HSE06 predicts that Rb24La7GaSb16O48 in P-3m1 has a theoretical bandgap energy of 3.78 eV.
HSE06 gives Ba3Sc2O6 in I4/mmm a theoretical minimum direct band gap of 3.41 eV.
r2SCAN gives Sc3Bi2S in P-3m1 an elastic shear modulus of 43 GPa and an elastic modulus (E) of 108 GPa.
r2SCAN predicts that BaCu3Al2 in Cmmm has an elastic shear modulus of 31 GPa and an elastic modulus (E) of 81 GPa.
r2SCAN gives Cs3CaEu4Mo8O32 in P1 an average volume per atom of 16.3 A^3/atom.
HSE06 predicts that BaLa2O4 in Pnma has a theoretical bandgap energy of 4.57 eV.
BEEF-vdW against the same mixture relaxed again gives TaO in Pm-3m (compare: mixture) a BEEF-vdW energy relative to the mixture of competing phases of 26 meV atom⁻¹.
r2SCAN predicts that Fe5Ga2Si(1 0 0) in I4/mmm has a DFT-r2SCAN adsorption energy of atomic fluorine of -1.196 eV.
r²SCAN+rVV10 predicts that CuGeAs2 in I-42d has a surface energy of the most stable facet and termination of 0.74 J m⁻².
r2SCAN gives Co3Ru4(21-37) in R-3m a specific surface energy of 2.29 J m⁻².
r2SCAN gives Nd4Mg3Os2 in P2/m a formation energy from the elements of -0.09 eV per atom.
a fit to the RPA's screening (on r²SCAN's bands) gives ordered Ga0.5Al0.5Sb in R3m a range-separation parameter of 1.14 Å⁻¹.
r²SCAN+rVV10 gives Cu4HfTe4 in P-43m a bulk modulus B of 65 GPa.
r2SCAN predicts that Sr2Al6O11 in Pnnm has an average volume per atom of 11.8 A^3/atom. Experiment gives Sr2Al6O11 (Pnnm) a volume of 11.84 Å³/atom (diffraction).
r2SCAN predicts that Cr3Si-type Nb3Si (partner: sapphire(0001)) has a work of adhesion on sapphire(0001) (r2SCAN) of 1.86 J m⁻² and a wetting ratio W_a/W_c on α-Al₂O₃(0001) from the r2SCAN meta-GGA of 0.41.
r2SCAN gives Na2ZnGe3(2 0 -1) in Cm a r2SCAN molecular adsorption energy of NH3 of -0.49 eV.